{"compound": "C₁₈H₁₄O₂S₂", "space_group": "P-1, no. 2", "method": "r2SCAN+D3(BJ)", "lattice constant a [Å]": 3.806, "unit cell dimension b [Å]": 9.814, "unit-cell parameter c [Å]": 10.67, "volumetric mass density [g/cm3]": 1.478, "average nearest-neighbor distance [Å]": 1.166}
{"compound": "Ir₂AgRu₄", "space_group": "Imm2, no. 44", "system": "at p = 6 GPa", "method": "DFT (r2SCAN)", "lattice constant a [Å]": 2.696, "unit cell dimension b [Å]": 3.792, "unit-cell parameter c [Å]": 19.13, "volumetric mass density [g/cm3]": 15.22, "average nearest-neighbor distance [Å]": 2.643, "shortest bond length from Ag to its first coordination sphere [Å]": 2.696}
{"compound": "C₁₄H₈S₆", "space_group": "P2₁/c, no. 14", "system": "at p = 3 GPa", "measured": "C14H8S6 (P21/c): a = 7.829 Å (single crystal, 298.1 K, single-crystal X-ray diffraction, on the paper's own axes)", "method": "r2SCAN+D3(BJ)", "lattice constant a [Å]": 7.252, "unit cell dimension b [Å]": 5.710, "unit-cell parameter c [Å]": 30.47, "volumetric mass density [g/cm3]": 1.967, "average nearest-neighbor distance [Å]": 1.276, "shortest bond length from C to its first coordination sphere [Å]": 1.073}
{"compound": "Ti₄Al₃", "space_group": "P6/mmm, no. 191", "system": "[11-20] axis strained uniaxially by +2%", "method": "DFT (r2SCAN)", "lattice constant a [Å]": 5.166, "unit-cell parameter c [Å]": 4.908, "volumetric mass density [g/cm3]": 3.945, "average nearest-neighbor distance [Å]": 2.574, "shortest bond length from Ti to its first coordination sphere [Å]": 2.262, "longest Ti–X distance (X = first-shell neighbor) [Å]": 3.225}
{"compound": "Ni₂BiSbO₈", "space_group": "Imm2, no. 44", "method": "DFT (r2SCAN)", "lattice constant a [Å]": 6.560, "unit cell dimension b [Å]": 6.666, "unit-cell parameter c [Å]": 6.073, "volumetric mass density [g/cm3]": 7.205, "average nearest-neighbor distance [Å]": 1.931}
{"compound": "RaSnF6", "space_group": "R-3", "method": "hybrid DFT (HSE06)", "lattice constant a [Å]": 7.651, "unit-cell parameter c [Å]": 7.609, "volumetric mass density [g/cm3]": 5.924, "average nearest-neighbor distance [Å]": 2.089}
{"compound": "Sc4Se3Te3", "space_group": "R-3m", "system": "-1.5% biaxial strain in the (0001) plane", "method": "HSE06+D3", "lattice constant a [Å]": 3.924, "unit-cell parameter c [Å]": 59.98, "volumetric mass density [g/cm3]": 4.979, "average nearest-neighbor distance [Å]": 2.745, "shortest bond length from Sc to its first coordination sphere [Å]": 2.601, "longest Sc–X distance (X = first-shell neighbor) [Å]": 2.847}
{"compound": "TaNi₂B₄", "space_group": "Immm, no. 71", "system": "at p = 4.5 GPa", "method": "DFT (r2SCAN)", "lattice constant a [Å]": 3.014, "unit cell dimension b [Å]": 3.163, "unit-cell parameter c [Å]": 12.40, "volumetric mass density [g/cm3]": 9.598, "average nearest-neighbor distance [Å]": 1.928, "shortest bond length from B to its first coordination sphere [Å]": 1.756}
{"compound": "Ta₃Ru", "space_group": "P4/mmm, no. 123", "system": "biaxially strained by -0.75% in the (001) plane", "method": "DFT (r2SCAN)", "lattice constant a [Å]": 3.180, "unit-cell parameter c [Å]": 6.618, "volumetric mass density [g/cm3]": 15.98, "average nearest-neighbor distance [Å]": 2.776, "shortest bond length from Ta to its first coordination sphere [Å]": 2.761, "longest Ta–X distance (X = first-shell neighbor) [Å]": 3.415}
{"compound": "PbSi₄O₉", "space_group": "C2, no. 5", "method": "hybrid DFT (HSE06)", "lattice constant a [Å]": 7.057, "unit cell dimension b [Å]": 11.11, "unit-cell parameter c [Å]": 4.355, "volumetric mass density [g/cm3]": 4.939, "average nearest-neighbor distance [Å]": 1.690, "cell angle beta (conventional cell) [°]": 114.1}
{"compound": "Ti₆AlSnC₂", "space_group": "Fm-3m, no. 225", "method": "DFT (r2SCAN)", "lattice constant a [Å]": 8.396, "volumetric mass density [g/cm3]": 5.128, "average nearest-neighbor distance [Å]": 2.273}
{"compound": "YSn₂", "space_group": "Cmcm, no. 63", "system": "biaxially strained by +2.4% in the (001) plane", "measured": "YSn2 (Cmcm): a = 4.398, b = 16.32, c = 4.304 Å (on the paper's own axes)", "method": "DFT (r2SCAN)", "lattice constant a [Å]": 4.510, "unit cell dimension b [Å]": 17.00, "unit-cell parameter c [Å]": 4.252, "volumetric mass density [g/cm3]": 6.646, "average nearest-neighbor distance [Å]": 3.075, "shortest bond length from Y to its first coordination sphere [Å]": 3.178}
{"compound": "Zn₂HgS₂Te", "space_group": "I-4m2, no. 119", "method": "hybrid DFT (HSE06)", "lattice constant a [Å]": 4.124, "unit-cell parameter c [Å]": 17.49, "volumetric mass density [g/cm3]": 5.838, "average nearest-neighbor distance [Å]": 2.466, "shortest bond length from Zn to its first coordination sphere [Å]": 2.403, "longest Zn–X distance (X = first-shell neighbor) [Å]": 2.616}
{"compound": "HgCdSeTe", "space_group": "P3m1", "system": "-1.2% uniaxial strain along [1-100]", "method": "DFT (r2SCAN)", "lattice constant a [Å]": 4.471, "unit-cell parameter c [Å]": 14.77, "volumetric mass density [g/cm3]": 6.685, "average nearest-neighbor distance [Å]": 2.732, "shortest bond length from Cd to its first coordination sphere [Å]": 2.698, "longest Cd–X distance (X = first-shell neighbor) [Å]": 2.856}
{"compound": "Fe₃Sn₄", "space_group": "C2/m, no. 12", "method": "DFT (r2SCAN)", "lattice constant a [Å]": 12.49, "unit cell dimension b [Å]": 4.205, "unit-cell parameter c [Å]": 5.344, "volumetric mass density [g/cm3]": 8.001, "average nearest-neighbor distance [Å]": 2.619, "cell angle beta (conventional cell) [°]": 108.2}
{"compound": "In₅GaAlP₇", "space_group": "R3m, no. 160", "method": "DFT (r2SCAN)", "lattice constant a [Å]": 4.084, "unit-cell parameter c [Å]": 70.21, "volumetric mass density [g/cm3]": 4.360, "average nearest-neighbor distance [Å]": 2.468, "shortest bond length from Al to its first coordination sphere [Å]": 2.356, "longest Al–X distance (X = first-shell neighbor) [Å]": 2.457}
{"compound": "NdCoB₄", "space_group": "Pbam, no. 55", "method": "DFT (PBE)", "lattice constant a [Å]": 6.001, "unit cell dimension b [Å]": 11.63, "unit-cell parameter c [Å]": 3.490}
{"compound": "Sc4GeSe3", "space_group": "Cmmm", "method": "DFT (r2SCAN)", "lattice constant a [Å]": 7.777, "unit cell dimension b [Å]": 10.97, "unit-cell parameter c [Å]": 3.867, "volumetric mass density [g/cm3]": 4.925, "average nearest-neighbor distance [Å]": 2.700}
{"compound": "NaLiZnS2", "space_group": "P3m1", "system": "-0.75% biaxial strain in the (0001) plane", "measured": "unstrained NaLiZnS2 (P-3m1): density 2.885 g/cm³ (calculated from X-ray cell)", "method": "hybrid DFT (HSE06)", "lattice constant a [Å]": 3.928, "unit-cell parameter c [Å]": 6.828, "volumetric mass density [g/cm3]": 2.902, "average nearest-neighbor distance [Å]": 2.442, "shortest bond length from S to its first coordination sphere [Å]": 2.320, "longest S–X distance (X = first-shell neighbor) [Å]": 2.582}
{"compound": "Pd₆Pt", "space_group": "C2/m, no. 12", "method": "DFT (r2SCAN)", "lattice constant a [Å]": 8.740, "unit cell dimension b [Å]": 3.918, "unit-cell parameter c [Å]": 6.177, "volumetric mass density [g/cm3]": 13.22, "average nearest-neighbor distance [Å]": 2.756, "cell angle beta (conventional cell) [°]": 98.20}
{"compound": "HfTi₂CrC₄", "space_group": "C2/m, no. 12", "method": "DFT (r2SCAN)", "lattice constant a [Å]": 10.22, "unit cell dimension b [Å]": 3.117, "unit-cell parameter c [Å]": 5.320, "volumetric mass density [g/cm3]": 7.437, "average nearest-neighbor distance [Å]": 2.148, "cell angle beta (conventional cell) [°]": 99.68}
{"compound": "OCl₂", "space_group": "I4₁/amd, no. 141", "system": "at p = 0.5 GPa", "method": "HSE06+D3", "lattice constant a [Å]": 7.688, "unit-cell parameter c [Å]": 9.503, "volumetric mass density [g/cm3]": 2.055, "average nearest-neighbor distance [Å]": 1.680, "shortest bond length from O to its first coordination sphere [Å]": 1.680, "longest O–X distance (X = first-shell neighbor) [Å]": 1.680}
{"compound": "C2I4O2Pt2", "space_group": "C2/c", "system": "-1.6% biaxial strain in the (010) plane", "method": "r2SCAN+D3(BJ)", "lattice constant a [Å]": 10.49, "unit cell dimension b [Å]": 9.145, "unit-cell parameter c [Å]": 12.82, "volumetric mass density [g/cm3]": 5.550, "average nearest-neighbor distance [Å]": 1.879, "shortest bond length from O to its first coordination sphere [Å]": 1.137}
{"compound": "Hg₃ZnS₂Se₂", "space_group": "Cmm2, no. 35", "system": "[100] axis strained uniaxially by -3%", "method": "DFT (r2SCAN)", "lattice constant a [Å]": 8.090, "unit cell dimension b [Å]": 8.419, "unit-cell parameter c [Å]": 6.044, "volumetric mass density [g/cm3]": 7.175, "average nearest-neighbor distance [Å]": 2.461, "shortest bond length from Zn to its first coordination sphere [Å]": 2.331}